Simulation summary

Zr4CrAlN2 (P-6m2) by PBEsol (remark: doubtful) -> density of states within about 0.2 eV of the Fermi energy 1.240 states/eV per atom
monoclinic YTiTa2O8 (P2) by r2SCAN -> volumetric mass density 7.160 g/cm^3, average nearest-neighbor distance 1.965 Å, unit-cell parameter a 4.910 Å, length of lattice vector b 5.700 Å, cell parameter along the c axis 5.196 Å, conventional unit cell angle β 91.77 °
Sn3Si2GeN8 (Cm), at 10 GPa by DD-r2SCANH -> theoretical lowest direct band-gap energy E_dir 3.109 eV
β-Fe2O3 by OFR2 -> mean atomic volume 10.0 Å³/atom [experiment: Fe2O3 (R-3c): volume = 10.06 Å³/atom (diffraction)]
cubic Be6CdHgSe8 (F-43m) by HSE06 -> strong-absorption onset (α = 10 μm⁻¹) 3.909 eV, reflectance (589 nm) 18.84 %, refractive index at 589 nm 2.534, k (589 nm) 0.000, refractive index at 193 nm 3.456, k (193 nm) 1.651
Pd5AuSn3 (P63/mcm) by r2SCAN+SOC -> mean atomic volume 17.1 Å³/atom
orthorhombic Co2Te (Cmcm) by HSE06 -> density of states within about 0.2 eV of the Fermi energy 0.287 states/eV per atom, near-E_F spin polarization 15.88 %, largest single-site spin moment (m_max) 1.916 Bohr magnetons
orthorhombic TaNbAs2 (Imm2), -1.2% equibiaxial strain in (001) by r2SCAN (remark: without LO-TO splitting) -> highest phonon wavenumber at q = 0 (without LO–TO splitting) 272 cm⁻¹